First-principles data

When a (100) slab of orthorhombic HfGeO4 (hafnium germanate) [Cmmm] (13.1 Å thick layer) is calculated with DFT-PBEsol, the mean distance to the nearest neighbour is 1.905 Å, the distance between the film's outermost nuclei is 12.60 Å and the shortest distance between two atoms is 1.787 Å.
We ran DFT (r2SCAN) on tetragonal Na2Sn5Bi [I4/mmm] and found that its volume is 26.8 Å³/atom.
We ran DFT-PBEsol on a neutral Si-on-Sn antisite (site 2 of 4) in SnSi2 [P3m1] (36-atom cell) and found that its density of states within about 0.4 eV of the Fermi level is 0.098 states/eV per atom.
When a (110) slab of tetragonal GeSe2 (germanium(IV) selenide) [I-42d] (6.4 Å thick layer) is calculated with DFT-PBE, the surface energy is 0.38 J/m2.
When a film, in (110) orientation, of BN (boron nitride) (approx. thickness 8 Å, In instead of the outermost B) is calculated with DFT-PBEsol, the mean distance to the nearest neighbour is 1.657 Å, the height between the outermost atoms is 7.964 Å and the distance from a replaced site to the nearest atom of the rest of the film is 2.210 Å.
When TiNbSi4 [Amm2] is calculated with DFT-PBE, the lattice constant a is 3.596 Å, the lattice constant b is 3.553 Å, the lattice constant c is 13.78 Å, the density is 4.775 g/cm³, the mean distance to the nearest neighbour is 2.518 Å and the shortest distance between two atoms is 2.418 Å.
We ran DFT-PBEsol on the (010) surface of Ta4VC5 [Immm] (8.8 Å film) and found that its work function is 3.74 eV.
When PdAu [R-3m] (under +0.8% of biaxial strain in the (0001) plane ({111} on the underlying cubic axes)) is calculated with DFT-PBEsol, the lattice constant a is 2.840 Å and the lattice constant c is 13.62 Å.
We ran DFT-PBE on the neutral gallium vacancy (V_{Ga}) in trigonal GaAl2As2Sb [P3m1] (24 atoms per supercell) and found that its calculated widest gap near the Fermi level is 0.387 eV and its calculated gap between filled and empty levels is 0.000 eV.
We ran DFT-PBEsol on the (11-20) surface of W2MoN3 [P-6m2] (8.5 Å film) and found that its work function is 4.51 eV.
We ran DFT-PBEsol on As substituting for Te (site 4 of 4) in a sheet of WMoTe4 (12.5% As) and found that its density of states within about 0.4 eV of the Fermi level is 0.348 states/eV per atom.
Experimentally, NiO (Fm-3m) has a work function of 6.3 eV (photoemission spectroscopy). We ran DFT-PBEsol on a (001) slab of cubic NiO (nickel monoxide) [Fm-3m] (8.2 Å thick layer) (remark: doubtful) and found that its work function is 4.65 eV.
In experiments on Fe (Im-3m), the volume is 11.64 Å³/atom (10 K, diffraction). We ran PET-OMat-S (machine-learned potential) on cubic Fe (elemental iron) [Fm-3m] and found that its volume is 10.3 Å³/atom.
We ran GFN1-xTB (tight binding) on orthorhombic ordered Ge0.8Sn0.2 [Imm2] and found that its volume is 25.7 Å³/atom.
We ran DFT-PBEsol on the (010) surface of VMnAlB2 [Amm2] (4.4 Å film) (remark: doubtful) and found that its calculated band gap is 0.00 eV.
We ran revPBE on the neutral nitrogen vacancy (V_{N}) in rhombohedral Ti4C3N [R-3m] (32-site supercell, all Δμ = 0 relative to the elemental phases) (remark: doubtful: it includes the strain energy of another functional's geometry) and found that its formation energy is 2.78 eV.
When the (11-20) surface of Ba2N [R-3m] (3.9 Å film) is calculated with DFT (r2SCAN), the work function is 1.67 eV.
When D024 TiPd3 [P63/mmc] is calculated with DFT (LDA), the density of states within about 0.4 eV of the Fermi level is 0.360 states/eV per atom.
We ran PBE0 on the neutral aluminum vacancy (V_{Al}) (site 2 of 3) in monoclinic ordered In0.25Al0.75N [Cm] (32 atoms per supercell) and found that its calculated gap between filled and empty levels is 1.506 eV and its largest spin moment on one atom is 0.535 μB.
We ran revPBE on a substitutional zirconium impurity at the titanium site (Zr_{Ti}) (site 2 of 2) in triclinic Ti2NbVO8 [P1] (1/6 substitution) (remark: doubtful: it includes the strain energy of another functional's geometry) and found that its substitution energy is -1.06 eV.
When the neutral gallium vacancy (V_{Ga}) (site 3 of 4) in trigonal Ga4Al2N5P [P3m1] (36 atoms per supercell) is calculated with DFT (r2SCAN), the density of states within about 0.4 eV of the Fermi level is 0.062 states/eV per atom.
We ran SevenNet-l3i5 (machine-learned potential) on a β-InGaO3(001) slab (5.9 Å thick layer) and found that its surface energy is 1.02 J/m2.
We ran DFT-PBEsol on a rhombohedral ordered Mg0.5Zn0.5Se(11-20) slab [R3m] (6.1 Å thick layer) and found that its calculated band gap is 2.27 eV.
We ran DFT-PBE on orthorhombic TaNbAs2O10 [Pmc21] and found that its formation energy is -2.00 eV/atom.
When trigonal ZrCo6Si4Ge2 [P3m1] is calculated with DFT (LDA), the volume is 11.8 Å³/atom.
When Al4AsPSb2 [Cm] is calculated with revPBE+D3, the mean electron effective mass is 0.36 m_e.
When a substitutional arsenic impurity at the germanium site (As_{Ge}) (site 3 of 4) in monoclinic Ge4Si3C3 [Cm] (1/12 substitution) is calculated with DFT (LDA), the density of states within about 0.4 eV of the Fermi level is 0.210 states/eV per atom.
When a neutral manganese-on-bismuth antisite defect (Mn_{Bi}) (6-fold site) in triclinic MnBi2Se4 [P-1] (28-site supercell, all Δμ = 0 relative to the elemental phases) is calculated with SevenNet-0 (machine-learned potential) (remark: not the ground state), the formation energy is 0.25 eV.
When a substitutional platinum impurity at the palladium site (Pt_{Pd}) in monoclinic SrPd2As2 [P2/m] (1/12 substitution) is calculated with optB88-vdW, the density of states within about 0.4 eV of the Fermi level is 0.390 states/eV per atom.
We ran DFT-PBE on the neutral aluminum vacancy (V_{Al}) (site 1 of 3) in rhombohedral LuAl3O6 [R3] (40-site supercell, all Δμ = 0 relative to the elemental phases) and found that its formation energy is 10.35 eV.
We ran DFT (LDA) on a substitutional germanium impurity at the silicon site (Ge_{Si}) in tetragonal Ta2Si (ditantalum silicide) [I4/mcm] (1/8 substitution) and found that its substitution energy is 0.74 eV.
When the (010) surface of Hf3Zr2C5 [Immm] (4.6 Å film) is calculated with DFT-PBEsol (remark: doubtful), the density of states within about 0.2 eV of the Fermi level is 0.117 states/eV per atom.